DFT results

crystal; symmetry; experiment; theory; remark; result
monoclinic CsO₂; C2/m; -; DFT (r2SCAN); the magnetic order is undecided; "largest site-resolved magnetic moment 0.32 Bohr magnetons; net magnetization 0.17 T"
monoclinic MnNi₅; C2/m; -; DFT (r2SCAN); -; "largest site-resolved magnetic moment 3.52 Bohr magnetons; net magnetization 1.24 T; absolute value of the spin polarization at EF 61 %; energy gain of the FM state over the most stable alternative spin configuration 44.7 meV per magnetic atom"
tetragonal Mn₂ZnGa; I4/mmm; -; DFT (r2SCAN); -; "largest site-resolved magnetic moment 3.59 Bohr magnetons; net magnetization 0.00 T; absolute value of the spin polarization at EF 0.00 %; energy gain of the FM state over the most stable alternative spin configuration -25 meV per magnetic atom"
orthorhombic MnFeB₃; Cmcm; -; DFT (r2SCAN); -; "largest site-resolved magnetic moment 2.59 Bohr magnetons; net magnetization 0.00 T; absolute value of the spin polarization at EF 0.00 %; energy gain of the FM state over the most stable alternative spin configuration -77 meV per magnetic atom"
Sc3Co2; C2/m; -; DFT (r2SCAN); -; "largest site-resolved magnetic moment 0.98 Bohr magnetons; net magnetization 0.00 T; absolute value of the spin polarization at EF 0.00 %; energy gain of the FM state over the most stable alternative spin configuration -7 meV per magnetic atom"
V3(PO4)4; P21/c; -; r²SCAN+U; -; "largest site-resolved magnetic moment 0.83 Bohr magnetons; net magnetization 0.12 T; energy gain of the FM state over the most stable alternative spin configuration 1 meV per magnetic atom"
hexagonal MgMn₆Sn₆; P6/mmm; ordered moment 2.32 μB (powder, for Mn, 2 K, neutron diffraction); DFT (r2SCAN); -; "largest site-resolved magnetic moment 3.68 Bohr magnetons; net magnetization 0.00 T; absolute value of the spin polarization at EF 0.00 %; energy gain of the FM state over the most stable alternative spin configuration -34 meV per magnetic atom"
monoclinic V₃Si₂O₈; P2₁/c; -; hybrid DFT (HSE06); -; "largest site-resolved magnetic moment 2.22 Bohr magnetons; net magnetization 0.00 T; energy gain of the FM state over the most stable alternative spin configuration -14 meV per magnetic atom"
rhombohedral Ag₆NiF₁₂; R3̄; -; DFT (r2SCAN); -; "largest site-resolved magnetic moment 1.30 Bohr magnetons; net magnetization 0.09 T; absolute value of the spin polarization at EF 100 %; energy gain of the FM state over the most stable alternative spin configuration 62 meV per magnetic atom"
cubic Ti₄Mn₃Pt; Im3̄m; -; DFT (r2SCAN); -; "largest site-resolved magnetic moment 2.69 Bohr magnetons; net magnetization 0.32 T; absolute value of the spin polarization at EF 40 %; energy gain of the FM state over the most stable alternative spin configuration 46 meV per magnetic atom"
Li2CuO2; Immm; ordered moment 0.96 μB (orthorhombic Immm, for Cu, powder neutron diffraction), saturation moment per atom 0.198 μB (single crystal, in a saturating field, 1.45 K, pulsed-field magnetization to 60 T); r²SCAN+U; -; "largest site-resolved magnetic moment 0.66 Bohr magnetons; net magnetization 0.00 T; energy gain of the FM state over the most stable alternative spin configuration -3 meV per magnetic atom"
Ni2FeAl; Fm-3m; -; DFT (r2SCAN); -; "largest site-resolved magnetic moment 3.09 Bohr magnetons; net magnetization 0.94 T; absolute value of the spin polarization at EF 63 %; energy gain of the FM state over the most stable alternative spin configuration 16 meV per magnetic atom"